We ran PBE on In<sub>2</sub>GaAlO<sub>6</sub> (P-6m2, hexagonal) and found that its lowest optical phonon at the zone centre (negative if imaginary) is 85.35 cm⁻¹.
We ran PBE on PrNi3Ga2 (P-62m) and found that its lattice constant a is 8.924 Å and its lattice constant c is 4.127 Å.
When tetragonal perovskite barium titanate (+1% uniaxial strain along [001]) is calculated with PET-OMAD-S (machine-learned potential), the volume is 12.8 Å³ per atom. Experimentally, unstrained BaTiO3 (P4mm) has a volume of 12.85 Å³/atom (diffraction).
When Hf<sub>6</sub>BiSb (P-6m2, hexagonal) is calculated with PBE, the volume is 22.1 Å³ per atom.
When Al2AsP (P3m1) (P3m1 order with 33% unlike pairs) is calculated with GFN1-xTB (tight binding), the energy relative to the P3m1 order with 17% unlike pairs is -5.116 meV/atom.
When stannite copper manganese tin sulfide (I-42m, tetragonal) (+1.5% biaxial strain in the (100) plane, other dimensions held) is calculated with PBE (remark: doubtful), the density of states within about 0.2 eV of the Fermi level is 0.109 states/eV per atom and the spin polarisation near the Fermi level is 18.97 %.
We ran PBE on AuHgPb<sub>8</sub> (C222, orthorhombic) (+3% biaxial strain in the (010) plane) and found that its volume is 32.0 Å³ per atom.
When Hf3SnS8 (P-3m1) (+3% biaxial strain in the (0001) plane, other dimensions held) is calculated with PBE+D3(BJ), the mean distance to the nearest neighbour is 2.573 Å, the shortest distance from S to its first shell of neighbours is 2.564 Å and the longest distance from S to its first shell of neighbours is 2.599 Å.